Simulation summary

compound  space group  case  functional  remark  theoretical smallest direct gap [eV]  expt.
(100) Cs2SnBr4I2 surface  I4/mmm  film thickness 4.0 Å  AM05  -  1.555  Cs2SnBr4I2 (alloy, Fm-3m): band gap 1.63 eV (film, from diffuse reflectance spectra)
(110) La2NSeF surface  C2/m  film thickness 3.8 Å  HISS  doubtful: the cells may differ in a second way, such as a distortion that only some of them made, so their differences needn't come from the stated change  2.717  -
Hg4TeSO8  P2  sheet, layer number N = 1  HSE06@PBE  -  3.849  -
CdZnO2  Cmc21  -  r2SCAN+SOC  -  0.438  -
(11-20) MgZn3Se3Te surface  P3m1  film thickness 4.1 Å  HSE  -  3.685  -
(11-20) MgLa2NbO6 surface  R-3  film thickness 11.4 Å  r2SCAN+rVV10  -  0.604  -
(110) CuBiSF2 surface  Cmcm  film thickness 3.7 Å  HISS+SOC  -  3.758  -
CuHgSI  Pna21  -  HSEsol  -  1.696  -